Computed values

With HISS, we obtain for MnPS<sub>3</sub> (C2/m) (r2SCAN+rVV10 optimized structure) a calculated bandgap energy of 3.5 eV. In the lab, it shows a band gap of 3.0 eV (monoclinic).

Calculations on brucite MgO<sub>2</sub>H<sub>2</sub> (P-3m1) with RPBE (remark: it relaxed far from the starting structure) yield a low-frequency dielectric constant of 5. In the lab, it shows a static permittivity of 8.9 (brucite).

Calculations on calcium aluminum oxide (Ca<sub>12</sub>Al<sub>14</sub>O<sub>33</sub>) (I-4) (using the r²SCAN-relaxed structure) with mBJ yield a calculated E<sub>g</sub> (direct) of 4.37 eV. Experiment gives Ca12Al14O33 (I-43d) an optical gap of 5.0 eV (approximate value, undoped insulating).

With B3LYP, we obtain for europium oxide (EuO) (Fm-3m) a G<sub>iso</sub> of 59.3 GPa, a polycrystalline elastic modulus E of 146 GPa, an isotropic transverse contraction ratio of 0.228, an elastic tensor component C<sub>11</sub> of 173 GPa, an elastic tensor component C<sub>12</sub> of 47.1 GPa and an elastic tensor component C<sub>13</sub> of 47.1 GPa. As measured, it has a C11 of 192 GPa (single crystal, 78 K, ultrasonic velocities) and a C12 of 42.5 GPa (78 K).

With SCAN, we obtain for BeAl6O10 (P21/c) a ΔE<sub>f</sub> of -3.3 eV/atom. In experiments on BeAl6O10 (phase not stated), the formation enthalpy is -1344.9 kcal/mol (298 K).

With HSE06+D3, we obtain for ReO3-type ScF<sub>3</sub> a bulk modulus B of 100 GPa. When it is measured, the bulk modulus is 61 GPa (290 K, neutron powder diffraction).

Calculations on alpha-cadmium(II) sulfate with MACE-MPA-0 (a learned potential that was trained on PBE), at its own relaxed structure and not DFT's yield an average volume per atom of 13 A^3/atom. Experiment gives it a volume of 12.12 Å³/atom (diffraction).

Calculations on B2 RhHo with r²SCAN0 (remark: 4f moments left out) yield a net spin moment of 0.1 Bohr magnetons per atom.